When PdTe (P63mc) is calculated with DFT (PBEsol), the density of states within about 0.2 eV of the Fermi energy is 0.819 states/eV per atom and the total energy with respect to the P63/mmc structure is 276.1 meV per atom.
We ran HSE06 hybrid DFT on Gd₂Ni₈SnGe (Immm) (remark: doubtful: it includes the strain energy of another functional's geometry) and found that its formation energy per atom is -0.39 eV/atom.
We ran optB88-vdW on NbZn₂In (P4/mmm) and found that its density of states within about 0.2 eV of the Fermi energy is 0.248 states/eV per atom and its mean Fermi velocity ⟨vF⟩ is 6.417 10⁵ m/s.
When Nb₂CSe₂ (R-3m) (initial space group C2/m) is calculated with rVV10, the volume per atom is 17.9 Å^3/atom.
We ran B3LYP on Xe (Fm-3m) and found that its calculated bandgap is 7.62 eV. Experiment gives Xe (solid, Fm-3m) a band gap of 9.33 eV.
When C28F14S2 (P-1) is calculated with r2SCAN+D3(BJ) (remark: doubtful), the conduction-band effective mass is 5.28 m_e.
When Rb₅AgO₂Te (P4/mmm) is calculated with MACE-MPA-0 (machine-learned potential) (remark: without LO-TO splitting), the highest-frequency Γ mode without LO–TO splitting is 504 1/cm.
We ran PET-OMat-S (machine-learned potential) on ZrSn2 (I41/amd) and found that its formation energy per atom is -0.31 eV/atom.
When C5H8BrIN2OTe (P-1) is calculated with rVV10, the formation energy per atom is -0.30 eV/atom.
When CaAu₃Ga (I4mm) is calculated with MACE-MPA-0 (machine-learned potential) (remark: without LO-TO splitting), the highest-frequency Γ mode without LO–TO splitting is 218 1/cm.
We ran DFT (PBEsol) on MnRhCoGe (F-43m) (+2% [111] uniaxial strain, lateral dimensions fixed) and found that its mean NN distance is 2.535 Å, its minimum distance from Ge to its nearest neighbors is 2.531 Å and its longest Ge–X distance (X = first-shell neighbor) is 2.602 Å.
We ran r2SCAN meta-GGA on VMo3 (Fm-3m) (at 7.5 GPa) and found that its cell length a is 6.165 Å, its ρ is 9.604 g/cc, its mean NN distance is 2.670 Å, its minimum distance from Mo to its nearest neighbors is 2.670 Å, its longest Mo–X distance (X = first-shell neighbor) is 2.670 Å and its ΔV/V0 is -2.726 %.
When Mn₅Co (Pmmm) is calculated with rMS-RPBEl, the density of states within about 0.2 eV of the Fermi energy is 0.904 states/eV per atom.
We ran OFR2 on C₄S₆ (P2₁/c) (P = 1.5 GPa) and found that its calculated smallest direct gap is 1.426 eV.
We ran DFT (PBEsol) on YbMn₂Ge₂ (I4/mmm) (remark: not the ground state; 4f moments left out) and found that its spin polarisation near the Fermi level is -22.48 % and its highest spin moment of any atom is 2.098 μB. In experiments on it, the ordered moment is 3.03 μB (for Mn, at 10 K, by neutron diffraction, on a powder).
We ran GW (G₀W₀@PBE) on cubic BN (under biaxial strain of -1% in the (111) plane) and found that its calculated smallest direct gap is 10.87 eV. Experimentally, BN (hexagonal (layered), P63/mmc) has a smallest direct gap of 6.42 eV (film, 300 K, photocurrent excitation spectroscopy).
When CaCo₃CuB (P6/mmm) (under biaxial strain of +0.75% in the (0001) plane) is calculated with PET-OMat-S (machine-learned potential), the total energy per atom referenced to zero strain is 0.758 meV per atom and the average in-plane stress (tensile positive) is 1.259 GPa.
We ran PET-OMat-S (machine-learned potential) on Nb₂Co₃NiSi₄ (P-4m2) and found that its volume per atom is 12.9 Å^3/atom.
We ran r2SCAN meta-GGA on YSb (P4/mmm) (remark: without LO-TO splitting) and found that its highest-frequency Γ mode without LO–TO splitting is 93 1/cm.
We ran HSE06 hybrid DFT on NbMoIr₂Co₄ (Amm2) and found that its magnetization M is 0.88 μ_B/atom.
We ran RS-DDH on C₁₀H₁₆O₅ (P1) and found that its calculated smallest direct gap is 9.348 eV.
We ran r2SCAN+rVV10 on CrTa₄NbB₆ (P2/m) and found that its volume per atom is 11.5 Å^3/atom.
We ran HSE06 hybrid DFT on Al8N2AsP3Sb2 (C2) (on the lattice of Ga8N2AsP3Sb2) and found that its calculated bandgap is 1.47 eV.
We ran r2SCAN meta-GGA on SrMoO3 (Imma) (+4.5% shear strain between [100] and [001]) and found that its mean NN distance is 2.122 Å, its minimum distance from O to its nearest neighbors is 1.950 Å and its longest O–X distance (X = first-shell neighbor) is 2.030 Å.
When Er₂Zr₂O₇ (C2/m) is calculated with SevenNet-0+D3(BJ) (machine-learned potential), the formation energy per atom is -3.47 eV/atom.
We ran HSEsol on Ti2Au4Cd3 (P-3m1) and found that its density of states within about 0.2 eV of the Fermi energy is 0.443 states/eV per atom.
When RbKCl2F12 (R-3) (+2% biaxial strain in the (11-20) plane) is calculated with DFT (PBEsol) (remark: doubtful: two programs disagree under PBEsol), the conduction-band effective mass is 5.36 m_e.
We ran BEEF-vdW on FeRhNi₄ (Amm2) (remark: doubtful: it includes the strain energy of another functional's geometry) and found that its formation energy per atom is -0.02 eV/atom.
When Ca₂Co₂CuO₅ (Amm2) is calculated with v2-sregTM, the magnetization M is 0.39 μ_B/atom.
We ran r2SCAN+rVV10 on CuSn (I4/mmm) and found that its calculated bandgap is 0.00 eV.
We ran r2SCAN+D3(BJ) on WS₂ (P-6m2) (P = 4.5 GPa) and found that its volume per atom is 18.1 Å^3/atom. When WS2 (R3m) at ambient pressure is measured, the volume is 17.74 Å³/atom (diffraction).
We ran DFT-LDA on SeS (P1) and found that its calculated smallest direct gap is 1.895 eV.